[PBE+D3(BJ)] Li5Cl4Br in I4/mmm (remark: without LO-TO splitting): highest optical phonon frequency at Γ = 393 cm^-1 [lab value: LiBr0.2Cl0.8 (alloy, Fm-3m): highest zone-centre phonon = 189 cm⁻¹ (film, 295 K, far-infrared transmission minimum)]
[MACE-MPA-0 (machine-learned potential)] GeTi2O6 in C2 (remark: without LO-TO splitting): highest optical phonon frequency at Γ = 882 cm^-1